Computed values

formula; symmetry; functional; average volume per atom [Å^3/atom]; observed
Ga4Al2P4S3; Pmn21; r2SCANh; 21; -
MoSiN4; P-6m2; r²SCAN; 9; -
SnCd3HgTe6; Cc, monoclinic; HSE; 36; -
BaBC7; Amm2, orthorhombic; r²SCAN; 13; -
Sn4Mn4La3Sr; P4mm, tetragonal; r²SCAN; 27; -
Ta4GeTe; P4/nmm, tetragonal; r2SCAN+rVV10; 20; -
NbTi8Si2; Pbam, orthorhombic; LDA; 15; -
Sn2Ru4TaY; R-3m, rhombohedral; r²SCAN; 17; -
TiSe5; P2_1/m, monoclinic; r2SCAN+D4; 29; -
ZnSnO2; P21/c; HSE; 17; -
TlRh2Zr2Li2Sb; I-42d, tetragonal; r2SCAN+rVV10; 17; -
Hg4CaBa; P6/mmm, hexagonal; r²SCAN; 29; -
Ti2VMo2C4; P-3m1; GGA-PBEsol; 10; -
Mg2BN2Cl; P63/mmc; HSE; 13; Mg2BN2Cl (Pbca): volume 14.26 Å³/atom (diffraction)
Al2Si2O7; P2_1/c, monoclinic; HSE; 10; -
MgCa4Sr5Te10; P2/m, monoclinic; r²SCAN; 35; -
hafnium tetraboride; P4/mbm, tetragonal; GGA-PBEsol; 9; -
beryllium hydride; I-42d, tetragonal; HSE; 8; BeH2 (Ibam): volume 8.09 Å³/atom (diffraction)
CuCOBF4; R3m, rhombohedral; r2SCAN+U+rVV10; 16; -
NaLi5Zn3Se3S3; P31m; r²SCAN; 19; -
La2HPO2; Cmcm, orthorhombic; r2SCAN+D4; 18; -
MoO(PO4); Cc; r2SCAN+U; 12; volume 12.23 Å³/atom (300 K, diffraction)
Th2N; R-3m, rhombohedral; GGA-PBEsol; 22; -
AuPt2SrB; P4mm, tetragonal; r²SCAN; 17; -